monoclinic KClO3 (space group P21/m) by HSE06+D3 → enthalpy of formation -0.80 eV atom⁻¹ [observed: formation enthalpy = -397.7 kJ/mol (298.15 K, National Bureau of Standards evaluation of thermochemical measurements)]
HfIrLiSn (space group F-43m) by PBE → volume 16.9 A^3/atom
Ag<sub>2</sub>Ca<sub>9</sub>Zn<sub>7</sub> (space group P2/m) by r2SCAN → volume 28.4 A^3/atom
BaSr4O5 (space group R-3m) by HSEsol → computed E<sub>g</sub> 4.12 eV
NiO<sub>6</sub>RuSr<sub>2</sub> (space group I4/m), double counting: following, kelvin: 600 by PBEsol+DMFT at 600 K → magnetic-ion contribution to the states at the poorer edge of that gap 0.0 %
Bi4SnTe7 (space group P-3m1) by rev-vdW-DF2 → volume 34.4 A^3/atom
IrLi<sub>4</sub>O<sub>6</sub>Zn (space group C2/m) by r2SCAN → mass density 5.95 g cm⁻³, decomposition energy ΔE<sub>d</sub> (compound minus competing phases) 28 meV/atom, cohesive energy of the solid 4.32 eV atom⁻¹
ClO<sub>3</sub>Re (space group P2<sub>1</sub>/c) by r²SCAN+rVV10 → lattice energy 72.4 kJ/mol
PbHf2O5 (space group C2/m) by r2SCAN → mass density 9.55 g cm⁻³, cohesive energy of the solid 6.81 eV atom⁻¹
BaInTe<sub>5</sub>ThTl (space group Cmc2<sub>1</sub>) by r²SCAN+rVV10 → enthalpy of formation -1.13 eV atom⁻¹
RuCeB₂ (space group Pnma, no. 62) by r2SCAN → mass density 8.52 g cm⁻³, cohesive energy of the solid 6.28 eV atom⁻¹, N(E<sub>F</sub>) 0.21 per eV per atom
CoF<sub>6</sub>Fe (space group P2<sub>1</sub>/c), element: Co by PBEsol+U+V → average Hubbard interaction ⟨U⟩ by the linear-response (LR) method 6.68 eV, average metal–ligand intersite Hubbard V from linear response 1.36 eV, d character of the VBM (PBEsol+U+V) 17 %
AgSiY (space group P-62m) by r2SCAN → volume 20.0 A^3/atom
FeHg<sub>2</sub>O<sub>6</sub>W (space group P-1) by r²SCAN+U → maximum on-site magnetic moment 3.48 μ_B, volume magnetization μ<sub>0M</sub> 0.00 T, energetic preference for ferromagnetism over the lowest-lying alternative ordering -6 meV per magnetic atom
BeC2O4 (space group I4/mcm) by r²SCAN+rVV10 → elastic shear modulus 17 GPa, Young's modulus 45 GPa
Cu2BeSiSe4 (space group Pmn21) by HSE06 → computed E<sub>g</sub> 1.86 eV
KMn<sub>2</sub>Sb<sub>4</sub>Sr (space group P4mm) by PBE → total magnetic moment per atom 0.00 μB per atom
Ga<sub>2</sub>Mn<sub>3</sub>O<sub>8</sub> (space group C2/m) by r2SCAN → maximum on-site magnetic moment 3.21 μ_B, volume magnetization μ<sub>0M</sub> 0.00 T, energetic preference for ferromagnetism over the lowest-lying alternative ordering -39 meV per magnetic atom
KBr2Cl (space group P213) by r2SCAN → mass density 2.96 g cm⁻³, cohesive energy of the solid 2.32 eV atom⁻¹
scheelite sodium rhenate(VII) by HSE06 → volume 14.5 A^3/atom
CrN<sub>4</sub>Nb<sub>3</sub> (space group Pm-3m) by PBE → enthalpy of formation -0.82 eV atom⁻¹
HgO<sub>2</sub>Tl<sub>2</sub> (space group C2/m) by r²SCAN+rVV10 → volume 21.4 A^3/atom
As<sub>2</sub>CuNaO<sub>6</sub> (space group R3) by r2SCAN → volume 11.4 A^3/atom
β-Cu(HCO<sub>2</sub>)<sub>2</sub> by r2SCAN → enthalpy of formation -0.87 eV atom⁻¹
Zr2CuAs2 (space group P63/mmc) by PBEsol → total magnetic moment per atom 0.00 μB per atom
BBaMnO<sub>4</sub> (space group Pnma) by r²SCAN+U+rVV10 (remark: the magnetic order is undecided) → total magnetic moment per atom 0.57 μB per atom
F<sub>4</sub>La<sub>2</sub>MnSi (space group P4/nmm) by r²SCAN+U → volume 15.6 A^3/atom
Li<sub>2</sub>Ni<sub>3</sub>O<sub>8</sub>Ru (space group P-1) by r²SCAN+U → volume 10.1 A^3/atom
Al<sub>2</sub>H<sub>11</sub>K<sub>4</sub>Na<sub>2</sub> (space group P4mm) by G0W0@r²SCAN → computed direct bandgap E<sub>g</sub>,dir (G0W0 with SOC) 3.04 eV, computed G0W0+SOC direct–fundamental gap difference 0.90 eV
AgTe<sub>2</sub>Y (space group P3m1) by r²SCAN+rVV10 → total magnetic moment per atom 0.00 μB per atom
CuCl2 (space group P42/mnm) by r²SCAN+rVV10 → total magnetic moment per atom 0.00 μB per atom
layered perovskite O<sub>4</sub>Sr<sub>2</sub>V by HSE06 → volume 13.2 A^3/atom [observed: volume = 13.22 Å³/atom (diffraction)]